Q: What does HSE give for monoclinic SnSi2Ge2O9 (space group C2, No. 5)?
A: The VRH shear modulus G is 50.30 GPa, the polycrystalline Young's modulus (Hill) is 130.6 GPa, the highest Gamma-point phonon wavenumber of the calculated cell is 1096 cm-1, the mixing energy relative to SnGe4O9 and SnSi4O9 in the C2 structure is -15.31 meV/atom, the isotropic Poisson ratio (VRH) is 0.298 and the longitudinal sound velocity vl (polycrystalline) is 6.185 km/s.

Q: What does r²SCAN give for rhombohedral V2C (space group R-3m, No. 166) (on the lattice of Mo2C)?
A: The N(E) within ~0.2 eV of EF is 0.971 states/eV per atom, the mean Fermi speed is 1.926 10⁵ m/s, the polarization-averaged intraband plasma energy is 2.482 eV, the unscreened plasma energy in the basal plane is 2.304 eV, the intraband plasma energy for polarisation parallel to the c axis is 2.805 eV and the product of resistivity and electron mean free path, averaged over directions is 15.05 10⁻¹⁶ Ω m².

Task: estimate the GGA-PBEsol result for Ta10MoW (space group C2/m).
Answer: cell volume per atom 17 A^3/atom

Q: What does HISS+SOC give for cubic Zr3ZnN (space group Pm-3m, No. 221) (on the lattice of Ti3ZnN)?
A: The theoretical band gap is 0.0 eV.

Task: estimate the mBEEF result for trigonal CsPbO6I (space group P312, No. 149).
Answer: ΔHf -1.0 eV/atom

Task: estimate the SevenNet-l3i5 (machine-learned potential) result for InGa3SbAs3 (space group Amm2) (at 0.5 GPa) (remark: without LO-TO splitting).
Answer: highest phonon wavenumber at q = 0 (without LO–TO splitting) 217 cm-1

Task: estimate the GGA-PBEsol result for rhombohedral Ag2CaSnCl6 (space group R3, No. 146).
Answer: incompressibility 39 GPa

Q: What does r²SCAN give for rocksalt ScN (space group Fm-3m, No. 225) (+4.5% uniaxial strain along [111], other dimensions held)?
A: The energy relative to the unstrained structure is 31.52 meV/atom and the stress along the uniaxial loading direction (positive for tension) is 19.38 GPa.

Q: What does GGA-PBEsol give for monoclinic CrMoAu10 (space group C2/m, No. 12) (remark: doubtful)?
A: The total magnetic moment per atom is 0.3 μ_B/atom.

Q: What does r²SCAN give for trigonal WReS3Se (space group P3m1, No. 156) (remark: doubtful: it includes the strain energy of another functional's geometry)?
A: The ΔHf is -0.6 eV/atom.

Q: What does HSE give for Mn2AuGe (space group P4/mmm)?
A: The incompressibility is 81 GPa.

Task: estimate the GGA-PBEsol result for hexagonal Ta5MoN6 (space group P-6, No. 174).
Answer: electron-phonon resistivity at 300 K 59 μΩ·cm

Q: What does PET-OMAD-S (machine-learned potential) give for orthorhombic WO3 (space group Pbcm, No. 57)?
A: The cell volume per atom is 14 A^3/atom.
As measured, WO3 (P21/c) has a volume of 13.24 Å³/atom (diffraction).

Task: estimate the PET-MAD-S 1.6+D3(BJ) (machine-learned potential) result for triclinic AlTeAt (space group P-1, No. 2).
Answer: cell volume per atom 36 A^3/atom

Task: estimate the GGA-PBEsol result for In4S2Te3Se (space group P1).
Answer: cell volume per atom 31 A^3/atom

Q: What does HSE give for monoclinic Ca6Se5 (space group C2/m, No. 12)?
A: The ΔHf is -2.0 eV/atom.

Task: estimate the r²SCAN result for WMo3 (space group Immm).
Answer: unit-cell parameter a 3.156 Å, lattice parameter b 4.462 Å, unit-cell edge length c 8.923 Å, calculated density 12.47 g/cc, mean NN distance 2.732 Å and average distance d_avg from W to the 8 nearest atoms 2.733 Å

Q: What does r2SCAN+D3(BJ) give for 2H-NbS2 (-1.2% biaxial strain in the (0001) plane) (remark: without LO-TO splitting)?
A: The highest phonon wavenumber at q = 0 (without LO–TO splitting) is 421 cm-1.
Experiment gives unstrained NbS2 (3-layer polytype, R3m) a highest zone-centre phonon of 450 cm⁻¹ (Raman spectroscopy).

Q: What does LDA give for Cu3Au-type Pt3In (+2.4% uniaxial strain along [001])?
A: The N(E) within ~0.2 eV of EF is 0.746 states/eV per atom, the mean Fermi speed is 3.966 10⁵ m/s, the energy relative to the unstrained structure is 4.614 meV/atom and the stress along the uniaxial loading direction (positive for tension) is 3.810 GPa.

Q: What does PET-OMat-S (machine-learned potential) give for trigonal CoNi2Si6 (space group P-3m1, No. 164)?
A: The ΔHf is -0.4 eV/atom.

Q: What does HSE give for hexagonal Co6ZnGaSn4 (space group P6/mmm, No. 191) (remark: doubtful; without LO-TO splitting)?
A: The highest phonon wavenumber at q = 0 (without LO–TO splitting) is 270 cm-1.

Task: estimate the r²SCAN result for MgCN2 (space group R-3m) (-1% biaxial strain in the (0001) plane).
Answer: total (electronic + ionic) dielectric constant 8

Task: estimate the r²SCAN result for Cd5S4Se (space group R3m) (at 2 GPa).
Answer: cell volume per atom 25 A^3/atom

Task: estimate the MACE-MPA-0 (machine-learned potential) result for hexagonal BeZn2STe2 (space group P6_3mc, No. 186).
Answer: cell volume per atom 24 A^3/atom